Computed values

compound & space group & case & measured & method & remark & result \\
\hline
SnGeSeTe & R3m & - & - & HSE06 & - & theoretical smallest direct gap 0.345 eV \\
Al$_2$Ga$_2$InAs$_5$(010) surface & Cm & 4.1 Å thick film & - & HSE06@PBE & - & ionization energy 5.76 eV \\
AlInSb$_2$(11-20) surface & R3m & 6.8 Å thick film & - & PBE & - & ionization energy 4.77 eV \\
PtNi & - & (110) slab, approx. thickness: 8 Å, orientation: {100} (parent cubic basis), substitution: Al for outermost Pt & - & PBE & - & work function 4.68 eV \\
TaNbN2 & Pc & - & - & r2SCAN & - & volume 10.8 Å³/atom \\
GaInO$_3$ & R3c & neutral point defect V$_{\mathrm{In}}$, pure-element reservoirs, 40-atom supercell & - & MACE-MPA-0+D3(BJ) (machine-learned potential) & - & formation energy 7.80 eV \\
CoFe$_2$O$_3$(001) surface & I4/mmm & 19.0 Å thick film & - & PBE & doubtful: it includes the strain energy of another functional's geometry & surface energy 0.53 J/m2 \\
NiFe$_3$AsP & Pmn2$_1$ & - & - & MACE-MPA-0 (machine-learned potential) & - & shear modulus (Hill average) 48.67 GPa; Young's modulus (Hill average) 131.0 GPa; highest zone-centre vibration of the computed cell 336.7 cm⁻¹; energy of mixing from Fe3NiP2 and Fe3NiAs2 in the Pmn21 structure -13.84 meV/atom; Poisson's ratio (Hill average) 0.345; longitudinal speed of sound in a polycrystal 5.136 km/s \\
marcasite LiO$_2$(001) surface & Pnnm & 5.3 Å thick film & - & PBEsol & - & electron affinity 4.26 eV \\
Cd$_2$MgSe$_3$ & P2$_1$ & point defect In$_{\mathrm{Mg}}$, 1 out of 4 & - & r2SCAN & - & substitution energy 2.49 eV \\
Ta$_4$ZrC$_5$ & C2/m & point defect Ti$_{\mathrm{Ta}}$ (site 2 of 2), 1 out of 12 & - & r2SCAN+SOC & - & density of states within about 0.4 eV of the Fermi level 0.275 states/eV per atom \\
NbGaO$_4$(001) surface & C2/m & 6.3 Å thick film & - & r2SCAN & doubtful: it includes the strain energy of another functional's geometry & surface energy 0.69 J/m2 \\
marcasite FeTe$_2$ & Pnnm & - & volume = 21.44 Å³/atom (diffraction) & PBEsol & - & volume 20.4 Å³/atom \\
B20 MnSi & P213 & (001) surface, 6.7 Å film & - & LDA & - & density of states within about 0.2 eV of the Fermi level 0.666 states/eV per atom; spin polarisation near the Fermi level -34.38 %; largest spin moment on one atom 2.765 μB \\
Pb3HgSeTe3 & Amm2 & - & - & r2SCAN+rVV10 & - & theoretical widest gap near the Fermi level 0.469 eV; theoretical gap between filled and empty levels 0.469 eV \\
GaInAsSb(11-20) surface & R3m & 6.5 Å thick film & - & PBE & - & surface energy 0.34 J/m2 \\